Calculations on rock salt yttrium antimonide with r²SCAN yield a density of 5.838 g/cm³, a mean distance to the nearest neighbour of 3.106 Å, a lattice constant a of 6.212 Å and a mean distance from the Sb site to its 6 nearest neighbours of 3.106 Å. When it is measured, the density is 5.97 g/cm³ (cubic) and a = 6.165 Å (diffraction).

Calculations on HfN (hafnium nitride) (P63/mmc) with RPBE yield a bulk modulus of 234 GPa. Experiment gives HfN (rock salt, Fm-3m) a bulk modulus of 306 GPa (from single-crystal elastic constants).